mTASK run on ordered SrTa0.5Nb0.5NO2 [P4cc, No. 103] finished: effective mass of electrons = 0.59 mₑ
HSE run on Fe-Cu-Sn compound FeCuSn [Cmcm, No. 63] finished: computed band gap E_g = 0.0 eV
r²SCAN run on lithium bismuth oxide Li7BiO6 [R3, No. 146], at the lattice parameters of Li7NbO6 finished: average nearest-neighbor distance = 1.874 Å, average Bi-site bond length (6 nearest neighbors) = 2.092 Å
r²SCAN run on B2 CoGa [Pm-3m, No. 221], at 20 GPa finished: lattice constant a = 2.767 Å, density = 10.08 g/cm^3, average nearest-neighbor distance = 2.397 Å, smallest first-neighbour distance of gallium = 2.397 Å, maximum first-shell Ga–neighbour separation r_max = 2.397 Å, volume change = -7.868 %; vs observed: CoGa (Pm-3m) at ambient pressure: a = 2.883 Å (diffraction)
GW (G0W0 from r2SCAN) run on magnesium lithium tin sulfide MgLi2SnS4 [P-42m, No. 111] finished: computed minimum vertical band gap = 3.756 eV
HSE run on erbium cobalt carbide ErCoC [P4_2/mmc, No. 131], uniaxial strain ∥ [100]: -0.8% finished: average DOS within approximately ±0.2 eV of the Fermi level = 0.208 states/eV per atom, spin polarization near the Fermi level = 23.08 %, largest local spin magnetic moment μ_spin = 2.971 Bohr magnetons
HSE run on strontium aluminum niobate (Sr2AlNbO6) [C2/m, No. 12] finished: computed band gap E_g = 4.6 eV
r²SCAN run on calcium silver germanide CaAg6Ge2 [P4/mmm, No. 123], biaxial ε_∥ = -1%, (001) plane finished: V/N = 19 Å³ per atom
SevenNet-0 (machine-learned potential) run on Mo-Co-Pt compound MoCo2Pt [P4/mmm, No. 123] finished: V/N = 13 Å³ per atom
MACE-MPA-0 (machine-learned potential) run on InAl3P4 [Amm2], -2% biaxial strain in the (100) plane finished: V/N = 22 Å³ per atom
HSE run on mercuric molybdate (HgMoO4) [I4_1/a, No. 88] finished: computed band gap E_g = 2.9 eV
r²SCAN run on 2H-BaNiO3 [P63/mmc], +2% biaxial strain in the (0001) plane finished: V/N = 14 Å³ per atom; vs observed: unstrained BaNiO3 (P63/mmc): volume = 13.20 Å³/atom (diffraction)